ordered Nb<sub>3</sub>Te<sub>0.5</sub>S<sub>0.5</sub> [No. 210], (2,2) superlattice
functional: r²SCAN+SOC
volume: 17 Å³/atom

Pd<sub>3</sub>Sc<sub>2</sub>Y [No. 123]
functional: r2SCAN meta-GGA
volume: 19 Å³/atom

AgInS<sub>2</sub> [No. 166]
functional: WC
volume: 20 Å³/atom
lab value: volume 19.76 Å³/atom (diffraction)

AlAuHf<sub>2</sub> [No. 139]
functional: DFT (PBEsol)
volume: 18 Å³/atom

bcc Pd
functional: DFT (PBEsol)
volume: 15 Å³/atom
lab value: Pd (Fm-3m): volume 14.71 Å³/atom (diffraction)

CoRuCuAl2 [Pmn21], 2 + 2 superlattice
functional: DFT (PBEsol)
volume: 12 Å³/atom

AlGaSnBi$_{2}$ [P4/mmm], superlattice period 2 + 2
functional: DFT (PBEsol)
volume: 26 Å³/atom

AgAuCe<sub>2</sub>Ge<sub>2</sub> [No. 156], (1,1) superlattice
functional: DFT (PBEsol)
volume: 22 Å³/atom